{"compound": "NaCl-type YSe", "system": "(001)-plane biaxial strain: -1.2%", "method": "r2SCAN", "calculated density [g cm⁻³]": 5.962, "mean distance to the closest neighbouring atom [Å]": 2.845, "shortest center-to-vertex distance in the Y coordination polyhedron [Å]": 2.845, "distance from yttrium to the furthest atom in its first coordination sphere [Å]": 2.888, "lattice strain perpendicular to the (001) planes [%]": 0.304}
{"compound": "YAg₄In", "space_group": "F-43m", "system": "(001)-plane biaxial strain: -1%", "method": "LDA", "calculated density [g cm⁻³]": 9.464, "mean distance to the closest neighbouring atom [Å]": 2.832, "shortest center-to-vertex distance in the Ag coordination polyhedron [Å]": 2.673, "distance from silver to the furthest atom in its first coordination sphere [Å]": 2.714, "lattice strain perpendicular to the (001) planes [%]": 1.128}
{"compound": "MoN₂", "space_group": "P6₃/mmc", "experimental value": "MoN2 (3-layer polytype, R3m): bulk modulus 77 GPa (powder, 300 K, synchrotron XRD in diamond-anvil cell)", "method": "PBEsol", "bulk modulus B [GPa]": 354}
{"compound": "RuCu₂Al", "space_group": "Fm-3m", "method": "MACE-MPA-0 (machine-learned potential)", "elastic stiffness c11 [GPa]": 172.7, "elastic stiffness c12 [GPa]": 184.4, "elastic stiffness c44 [GPa]": 108.8}